When Tl2Ni3Se4 (Fmmm) is calculated with SevenNet-0 (machine-learned potential) (remark: doubtful: it relaxed to a cell whose proportions differ from the given one's by over 8%), the mean atomic volume is 21.9 Å³ per atom. When TiHfN2 (R-3m) (at 6 GPa) is calculated with TM, the mean atomic volume is 10.3 Å³ per atom. We ran rev-vdW-DF2 on ordered In0.75Ga0.25Se (P3m1) (uniaxial strain ε = -1.6% along [11-20]) and found that its mean atomic volume is 28.4 Å³ per atom. We ran GGA-PBEsol on Ti4SnC2Se (P-6m2) (under 10 GPa pressure) and found that its mean atomic volume is 13.1 Å³ per atom. We ran GGA-PBEsol on Pd3Ag2 (P4/mmm) ((001) in-plane biaxial strain of +1%) and found that its mean atomic volume is 15.4 Å³ per atom. We ran r2SCAN meta-GGA on PuGe3 (Pm-3m) (remark: not the ground state) and found that its mean atomic volume is 19.5 Å³ per atom. We ran GGA-PBEsol on ordered Mg0.25Hg0.75Se (Pmm2) and found that its mean atomic volume is 28.3 Å³ per atom. We ran GGA-PBEsol on Ca8Sn3GeP8 (P1) and found that its mean atomic volume is 24.9 Å³ per atom. When CuSnSb2 (I-42d) ((001) in-plane biaxial strain of +1.5%) is calculated with GGA-PBEsol, the mean atomic volume is 29.2 Å³ per atom. We ran GGA-PBEsol on La2FeIr4Ga3 (P-4m2) (remark: not the ground state) and found that its mean atomic volume is 18.2 Å³ per atom. When Cd5OTe4 (I-4m2) (uniaxial strain ε = -1.2% along [001]) is calculated with GGA-PBEsol, the mean atomic volume is 29.2 Å³ per atom. We ran PET-MAD-S 1.6 (machine-learned potential) on diyttrium carbide electride (R-3m) and found that its mean atomic volume is 23.5 Å³ per atom. When it is measured, the volume is 22.71 Å³/atom (diffraction). When LiNbIrGa (F-43m) is calculated with r2SCAN meta-GGA, the mean atomic volume is 14.4 Å³ per atom. When CF2OS (P21/c) ((010) in-plane biaxial strain of -2.25%) is calculated with r2SCAN+rVV10, the mean atomic volume is 14.3 Å³ per atom. When LaFCl2 (P63/mmc) (-1.6% biaxial strain in the (0001) plane) is calculated with SevenNet-l3i5+D3(BJ) (machine-learned potential), the mean atomic volume is 23.2 Å³ per atom. When In2Si2O7 (Fd-3m) (+1% biaxial strain in the (001) plane) is calculated with GGA-PBEsol, the mean atomic volume is 9.7 Å³ per atom. Experimentally, unstrained In2Si2O7 (C2/m) has a volume of 11.89 Å³/atom (300 K, diffraction). We ran rev-vdW-DF2 on ordered SnS1.5Te0.5 (P3m1) and found that its mean atomic volume is 25.2 Å³ per atom. We ran rVV10 on InGaSSe (R3m) (-1.6% biaxial strain in the (0001) plane) and found that its mean atomic volume is 25.8 Å³ per atom. We ran MACE-MPA-0 (machine-learned potential) on RuNiPt6 (I4/mmm) and found that its mean atomic volume is 14.9 Å³ per atom. When TiSnPtTe6 (Cm) (-3.6% biaxial strain in the (010) plane) is calculated with r2SCAN+rVV10, the mean atomic volume is 27.7 Å³ per atom. We ran GGA-PBEsol on W6PtAl (Pm-3) and found that its mean atomic volume is 15.4 Å³ per atom. We ran r2SCAN meta-GGA on Hf2TiVO8 (Pmm2) (under 1.5 GPa pressure) and found that its mean atomic volume is 12.4 Å³ per atom. We ran DFT-LDA on C4H6Cl10Ge4 (P-1) and found that its mean atomic volume is 17.4 Å³ per atom. We ran rVV10 on C18H8N4Se2 (C2/m) (under 1 GPa pressure) and found that its mean atomic volume is 10.0 Å³ per atom.